[DFT (PBEsol)] PtSnO4 [#43]: volume = 11.5 A^3/atom
[DFT-LDA] RuAl2 [Fddd], -0.5% biaxial strain in the (100) plane: volume = 13.3 A^3/atom
[hybrid DFT (HSE06)] Zn5Cd3S6Se2 [#156]: volume = 22.8 A^3/atom
[DFT (r2SCAN)] Zn2Be2TeSe3 [#6], biaxially strained by -2% in the (100) plane: volume = 20.6 A^3/atom
[HSE06+D3(BJ)] ordered In0.25Al0.75Se [#186]: volume = 24.8 A^3/atom
[DFT (PBEsol)] Ti3Ga [Pm-3n]: volume = 15.7 A^3/atom [observed: Ti3Ga (P63/mmc): volume = 16.54 Å³/atom (diffraction)]
[vdW-DF-C09] Si2S [#63], pressurized to 2 GPa: volume = 20.1 A^3/atom
[PET-MAD-S 1.6 (machine-learned potential)] Zn4Cd2S3Se3 [#156]: volume = 23.0 A^3/atom
[MACE-MPA-0 (machine-learned potential)] PtSO4 (platinum(II) sulfate) [#82]: volume = 13.5 A^3/atom
[DFT (PBEsol)] PdYLiSi [#216]: volume = 16.2 A^3/atom
[hybrid DFT (HSE06)] FeNiCu2 [P4mm]: volume = 12.0 A^3/atom
[hybrid DFT (HSE06)] Cr3V5 [#155]: volume = 12.5 A^3/atom